r2SCAN+U predicts that Na2UF6 in P-3 has a calculated direct band gap of 2.09 eV.
HSE06 predicts that ZnGeSe3 in C222 has a calculated direct band gap of 1.69 eV.
HSE06 predicts that CsHgGaS3 in C2/c has a calculated direct band gap of 2.63 eV.
HSE06 gives stannite Cu2CdGeSe4 a calculated direct band gap of 0.85 eV. In experiments on Cu2CdGeSe4 (I-42m), the band gap is 1.29 eV (α, stannite type).
HSE06 gives arsenopyrite-type FeAsSe a calculated direct band gap of 1.33 eV. In the lab, FeAsSe (P21/c) shows a band gap of 0.6 eV (arsenopyrite type, ceramic, thermal gap, from resistivity at 600-900 K, resistivity vs temperature).
HSE06 predicts that BiTaO4 in Pnna has a calculated direct band gap of 4.57 eV, a calculated SOC-corrected band gap of 4.27 eV, a ρ_calc of 9.04 g/cm^3 and a decomposition energy (negative if stable) of -34 meV/atom. In experiments on BiTaO4 (phase not stated), the density is 9.149 g/cm³ (from XRD lattice parameters). In experiments on BiTaO4 (P-1), the band gap is 3.06 eV (powder, UV-vis diffuse reflectance).
HSE06 gives Al2Zr2GeO6(BO3)2 in C2 a calculated direct band gap of 5.49 eV and a calculated SOC-corrected band gap of 5.31 eV.
HSE06 predicts that (OF2)(SF6) in P1 has a calculated direct band gap of 6.32 eV.